First-principles data

Task: estimate the PBE+U result for Co2GaO3F in Pnma.
Answer: unit-cell parameter a 10.43 Å, lattice parameter b 3.254 Å and c-axis length 9.796 Å

Q: What does PBE+D3(BJ) give for InB2As3 in P-6m2 (under 4 GPa pressure)?
A: The volume strain ε_V is -6.698 %.

Task: estimate the HSE06 result for ScInO3 in R32.
Answer: calculated band gap 4.53 eV

Q: What does PET-MAD-S 1.6 (machine-learned potential) give for WMoS2Se2 in Cm (remark: doubtful: it includes the strain energy of another functional's geometry)?
A: The E_form is -0.81 eV per atom.

Q: What does PBE give for BaPb2Zr3O9 in Amm2?
A: The E_form is -2.75 eV per atom.

Task: estimate the HSE06 result for ordered Sc0.5Ga0.5N in R-3m.
Answer: calculated band gap 2.66 eV

Q: What does revPBE give for wurtzite indium bismuthide?
A: The V/N is 41.0 A^3/atom.
As measured, InBi (P4/nmm) has a volume of 29.88 Å³/atom (diffraction).

Q: What does PBEsol give for ZrMoMn2Ru4 in R-3m (+0.75% biaxial strain in the (0001) plane)?
A: The electronic density of states near the Fermi level (within about 0.2 eV) is 0.726 states/eV per atom, the spin polarisation of the electronic states near the Fermi level is 60.11 %, the largest local spin magnetic moment μ_spin is 3.280 Bohr magnetons, the energy relative to the unstrained structure is 1.821 meV per atom and the ⟨σ_∥⟩ (tension positive) is 3.062 GPa.

Task: estimate the LDA result for β-lithium nitride (biaxial ε_∥ = +1.5%, (10-10) plane).
Answer: V/N 8.2 A^3/atom
Experimentally, unstrained Li3N (P6/mmm) has a volume of 11.36 Å³/atom (diffraction).

Task: estimate the PBE+D3(BJ) result for VSnSe4 in P2/m.
Answer: V/N 22.4 A^3/atom

Task: estimate the PBEsol result for Ba2SrZr3O9 in Cmmm (remark: doubtful).
Answer: hole effective mass (harmonic mean over directions) 1.219 m0

Q: What does PBEsol give for zincblende zinc sulfide in F-43m (biaxial ε_∥ = -3.6%, (001) plane)?
A: The calculated lowest direct bandgap is 2.094 eV.
Experimentally, unstrained ZnS (sphalerite, F-43m) has a band gap of 3.6 eV (at Γ).

Q: What does PBEsol give for AlBN2 in Cm?
A: The electron effective mass m* is 0.75 m0.

Q: What does HSE06 give for an atomically thin sheet of SnSSe (under an in-plane biaxial strain of +0.8%) (remark: doubtful)?
A: The ionisation energy is 6.92 eV.

Task: estimate the PET-OMAD-S (machine-learned potential) result for CsCl-type osmium monosilicide.
Answer: V/N 12.6 A^3/atom
Experiment gives OsSi (P213) a volume of 13.22 Å³/atom (diffraction).

Q: What does PBEsol give for diiridium phosphide in Fm-3m?
A: The compression modulus is 308 GPa.
Experiment gives it a bulk modulus of 306 GPa (cubic anti-fluorite (CaF2-type), 300 K, synchrotron powder XRD in diamond anvil cell).

Task: estimate the PBE result for SrSc2Si2 in P4mm.
Answer: hole effective mass (harmonic mean over directions) 0.833 m0

Q: What does PBEsol give for ordered Hf0.25Zr0.75O2 in Pmm2 (biaxial ε_∥ = -1%, (100) plane)?
A: The V/N is 10.9 A^3/atom.

Task: estimate the LDA result for Mn2Co4GeSb in R-3m (biaxial ε_∥ = -2%, (0001) plane).
Answer: unit-cell parameter a 3.968 Å, c-axis length 20.26 Å, density 9.739 g/cm3, mean NN distance 2.417 Å, d_min(Ge–first shell) 2.398 Å and d_max from Ge to its first coordination shell 2.420 Å

Task: estimate the LDA result for GeSi6 in R3m (biaxial ε_∥ = -1%, (0001) plane).
Answer: hole effective mass (harmonic mean over directions) 0.202 m0, energy relative to the unstrained structure 2.794 meV per atom and ⟨σ_∥⟩ (tension positive) -2.253 GPa

Q: What does PET-OMat-S (machine-learned potential) give for TiP-type ZrAs in P63/mmc (started as P63/mmc)?
A: The E_form is -1.15 eV per atom.

Q: What does PBEsol give for TlInS2-III in P63/mmc (-1% biaxial strain in the (11-20) plane)?
A: The ε_zz (z normal to the (11-20) plane) is 0.895 %.

Task: estimate the PET-MAD-S 1.6 (machine-learned potential) result for indium(I) bromide in Pm-3m.
Answer: compression modulus 23 GPa

Q: What does PET-OMAD-S (machine-learned potential) give for HfSi3C2Ge2 in P3m1?
A: The lowest optical phonon frequency at Γ (imaginary shown as negative) is -109.4 cm-1.

Q: What does Stillinger-Weber (force field) give for ordered ZnS0.5Se0.5 in Cm (biaxial ε_∥ = +0.5%, (100) plane)?
A: The energy relative to the unstrained structure is 0.480 meV per atom and the ⟨σ_∥⟩ (tension positive) is 0.723 GPa.

Task: estimate the BLYP+D3 result for ordered Ga0.75Al0.25N in P3m1 (biaxial ε_∥ = +0.5%, (10-10) plane).
Answer: hole effective mass (harmonic mean over directions) 0.528 m0

Task: estimate the PBEsol result for Mg3ZnO4 in R-3m.
Answer: unit-cell parameter a 2.992 Å, c-axis length 29.23 Å, density 4.447 g/cm3, mean NN distance 2.107 Å and closest interatomic contact involving zinc 2.134 Å

Q: What does LDA give for ZrWSn2S8 in C2/m?
A: The V/N is 21.7 A^3/atom.

Task: estimate the PBEsol result for SnGeSi4 in Imm2 (+1.5% biaxial strain parallel to (001), zero out-of-plane strain).
Answer: energy relative to the unstrained structure 5.360 meV per atom and ⟨σ_∥⟩ (tension positive) 2.518 GPa

Task: estimate the PBE+D3(BJ) result for Mo3ReS4Se4 in Pm (+2.4% biaxial strain parallel to (001), zero out-of-plane strain).
Answer: electronic density of states near the Fermi level (within about 0.4 eV) 0.268 states/eV per atom, energy relative to the unstrained structure 12.73 meV per atom and ⟨σ_∥⟩ (tension positive) 4.403 GPa

Task: estimate the PBE result for Si2N2O in Cmc21 (-2% uniaxial strain along [100]).
Answer: calculated lowest direct bandgap 5.055 eV

Q: What does LDA give for NiCu in Pmmn (remark: doubtful: it includes the strain energy of another functional's geometry)?
A: The relative energy vs. P-6m2 ordering is 10.28 meV per atom.